First-principles data

Within CAM-B3LYP, InGaAl3N5 [R3m] (+3% biaxial strain in the (0001) plane, other dimensions held) (remark: doubtful: the k-mesh, or the interpolation on it, may be too coarse) is found to have a theoretical band gap of 6.18 eV.

MgHfZn2 [Fm-3m] (on the lattice of MgTiZn2) was studied in HSE06, where its theoretical band gap equals 0.00 eV.

Within MN12-SX, InTe [R-3m] is found to have a theoretical band gap of 0.48 eV. In the lab, InTe (I4/mcm) shows a band gap of 0.22 eV (polycrystal, optical absorption).

Within r2SCAN+rVV10, tetragonal HfCo2B2 [I4/mmm, tetragonal] is found to have a theoretical band gap of 0.00 eV.

rhombohedral Au5Pb [R32, rhombohedral] was studied in HSE06, where its theoretical band gap equals 0.00 eV.

rhombohedral ZrHgTe2 [R-3m, rhombohedral] was studied in PBEsol, where its theoretical band gap equals 0.00 eV.

tetragonal HfNbZnIn [P4mm, tetragonal] was studied in HSE06, where its theoretical band gap equals 0.00 eV.

Within mBJ, tetragonal ordered Sn0.2Si0.8C [I-4, tetragonal] is found to have a theoretical band gap of 2.51 eV.

Within HSE06+D3(BJ), TaPt2SSe5 [P3m1] (at 1 GPa) is found to have a theoretical band gap of 0.00 eV.

Within HSE06, rhombohedral InGaO3 [R3c, rhombohedral] ((0001) plane strained biaxially by +1.5%) is found to have a theoretical band gap of 3.22 eV. In experiments on unstrained InGaO3 (β-Ga2O3 type, C2/m), the band gap is 3.3 eV (approximate).

Within HSE06+D3(BJ), rhombohedral ZnSb2Te [R3m, rhombohedral] is found to have a theoretical band gap of 0.33 eV.

Within vdW-DF2, tetragonal Na2CaSbH [P4/mmm, tetragonal] is found to have a theoretical band gap of 0.53 eV.

Within PBEsol, tetragonal TaAg2In [P4mm, tetragonal] is found to have a theoretical band gap of 0.00 eV.

Within evGW0@r2SCAN, tetragonal scheelite bismuth orthovanadate (+2% strain applied along the [001] axis) is found to have a theoretical band gap of 3.85 eV.

Within HSE06, tetragonal Ru4RhAl5 [P4/mmm, tetragonal] is found to have a theoretical band gap of 0.00 eV.

Within HSE06, Cs4H4S2TeSe [Cm] is found to have a theoretical band gap of 3.68 eV.

Within DD-r2SCANH, BaAuO4 [P-1] is found to have a theoretical band gap of 2.66 eV.

hexagonal ScPt2Al3 [P6/mmm, hexagonal] (using the YPt2Al3 cell parameters) was studied in r2SCAN, where its theoretical band gap equals 0.00 eV.

Within DSH, hexagonal Hf2N2Se [P63/mmc, hexagonal] ((0001) plane strained biaxially by +1.5%) is found to have a theoretical band gap of 1.65 eV.

orthorhombic ordered TaGe0.25Sn0.75 [Cmmm, orthorhombic] was studied in HSE06, where its theoretical band gap equals 0.00 eV.

orthorhombic MgIr3 [Imm2, orthorhombic] (at 12 gigapascals) was studied in SCAN, where its theoretical band gap equals 0.00 eV.

monoclinic Sr2Bi2O2Te3 [C2/m, monoclinic] was studied in HISS, where its theoretical band gap equals 1.47 eV.

tetragonal V5MoSi2 [P-4m2, tetragonal] was studied in PBEsol, where its theoretical band gap equals 0.00 eV.

TiRu2 [P-6m2] (on the lattice of MoRu2) was studied in LDA, where its theoretical band gap equals 0.00 eV.